monoclinic Cu2In2S3Se2Zn in Cm by SevenNet-0 (machine-learned potential) -> average volume per atom 23 Å3/atom
orthorhombic ordered ZnS0.4Se0.6 in Imm2, [010] axis strained uniaxially by +2.4% by DFT-PBEsol -> strain energy 3.106 meV per atom, longitudinal stress in uniaxial tension (+) or compression (−) 1.961 GPa
orthorhombic Ag2Se3Si in Imm2 by hybrid DFT (HSE06) -> computed minimum direct band gap 0.690 eV
Ti4CN3 in R-3m by DFT (r2SCAN) -> density of electronic states g(E) within roughly 0.2 eV on either side of the Fermi level 0.363 states/eV per atom
tetragonal BCa3N3 in P4/mmm by DFT (r2SCAN) (remark: without LO-TO splitting) -> highest optical phonon frequency at Γ 1724 1/cm
rhombohedral ordered Ge0.5Si5.5C in R3m, uniaxial ε_[0001] = -2.4%, ε_⊥ = 0 by DFT (r2SCAN) -> lowest zone-center optical phonon frequency (negative if imaginary) 61.60 1/cm
rhombohedral AlZn3 in R-3m by PET-OMat-S (machine-learned potential) -> formation enthalpy 0.0 eV/atom
2H-tungsten diselenide in P63/mmc, shear strain of +3.6% between the [11-20] and [1-100] directions by rVV10 -> lowest zone-center optical phonon frequency (negative if imaginary) 19.92 1/cm
tetragonal GeV3 in P4/mmm by r2SCAN+SOC -> average volume per atom 13 Å3/atom; vs lab value: GeV3 (Pm-3n): volume 13.69 Å³/atom (diffraction)
triclinic Ba2Br5ClInTl in P1 by MACE-MPA-0 (machine-learned potential) (remark: without LO-TO splitting) -> highest optical phonon frequency at Γ 169 1/cm
orthorhombic BrH2I3Tl2 in Fmm2, (001) plane strained biaxially by +1% by PET-MAD-S 1.6 (machine-learned potential) -> lowest zone-center optical phonon frequency (negative if imaginary) 17.02 1/cm
monoclinic Co2FeGa3In in C2/m by DFT-PBEsol (remark: doubtful) -> magnetic moment per atom 0.0 μ_B/atom
monoclinic NiO6Zn5 in C2/m by r2SCAN+rVV10 -> magnetic moment per atom 0.2 μ_B/atom
pyrite-type SiAs2 in Pa-3 by rev-vdW-DF2 -> density of electronic states g(E) within roughly 0.4 eV on either side of the Fermi level 0.204 states/eV per atom
GeSb2Se4 in R-3m, -1.5% uniaxial strain along [0001] by DFT (LDA) -> lowest zone-center optical phonon frequency (negative if imaginary) 45.89 1/cm
hexagonal CoSe2Ti3Zr3 in P-62m by vdW-DF2 -> average volume per atom 19 Å3/atom
trigonal HfN4Ti2Zr in P3m1 by hybrid DFT (HSE06) -> density of electronic states g(E) within roughly 0.2 eV on either side of the Fermi level 0.269 states/eV per atom
cubic CoRuV6 in Pm-3 by optPBE-vdW -> average volume per atom 13 Å3/atom
rhombohedral Cd3Hg2STe4 in R3m by PET-OMAD-S+D3(BJ) (machine-learned potential) (remark: without LO-TO splitting) -> highest optical phonon frequency at Γ 255 1/cm
trigonal O2Rb2Sr in P-3m1 by DFT-PBEsol (remark: doubtful: the gap is so narrow that the bands may be inverted) -> m_h* (harmonic average over directions) 0.535 m0
TiZn2Ga in P4/mmm by DFT (LDA) -> formation enthalpy -0.4 eV/atom
orthorhombic SSeSi in Ima2, (010) plane strained biaxially by +2% by r2SCAN+D3(BJ) -> lowest zone-center optical phonon frequency (negative if imaginary) 61.38 1/cm
ReSSe in P3m1 by TASK -> density of electronic states g(E) within roughly 0.4 eV on either side of the Fermi level 0.786 states/eV per atom
tetragonal Bi4Sc7Zr in I-42m by WC -> density of electronic states g(E) within roughly 0.4 eV on either side of the Fermi level 0.919 states/eV per atom